Crystal, Symmetry, System, lab value, Functional, Computed electronic band gap [eV]
NbSiC2, R3m, -, -, PBE, 0.00
boron nitride, P-6m2, -1.5% equibiaxial strain in (0001), unstrained BN (P-6m2): optical gap 6.04 eV (deep-UV cryogenic micro-photoluminescence of the exciton), PBE0@PBE, 6.45